Simulation summary

B2 YIr in Pm-3m by revTPSS -> mean atomic volume 19.6 Å³/atom [expt.: volume 19.65 Å³/atom (diffraction)]
silver gold sulfide AgAu₃S₂ in R3̄m, No. 166 by DFT (r2SCAN) -> mean atomic volume 24.1 Å³/atom
NaV8O14 in Pmc21 by DFT (r2SCAN) -> mean atomic volume 10.2 Å³/atom
intermetallic YRu₂ in P6₃/mmc, No. 194 by DFT (PBEsol) -> mean atomic volume 17.2 Å³/atom
zinc indium selenide Zn₃In₂Se₆ in R3, No. 146 by hybrid DFT (HSE06) -> mean atomic volume 26.1 Å³/atom
Mg4Ir2B3 in C2/m by DFT (r2SCAN) -> mean atomic volume 14.2 Å³/atom
calcium yttrium telluride CaY₂Te₃ in P3̄m1, No. 164 by r2SCAN+rVV10 -> mean atomic volume 29.9 Å³/atom
intermetallic Sc₃Pt₂In₃ in P6̄2m, No. 189 by r2SCAN+rVV10 -> mean atomic volume 20.0 Å³/atom
Cu2ZnSnSe3S in P1 by HSEsol -> mean atomic volume 21.8 Å³/atom
titanium vanadium silicide Ti₄VSi₃ in I4/mcm, No. 140 by DFT (r2SCAN) -> mean atomic volume 14.7 Å³/atom
intermetallic Ca₂Au₉Zn₃ in C2/c, No. 15 by DFT (r2SCAN) -> mean atomic volume 18.7 Å³/atom
Sr3Ag2Sn3 in Cmcm by r2SCAN+rVV10 -> mean atomic volume 28.7 Å³/atom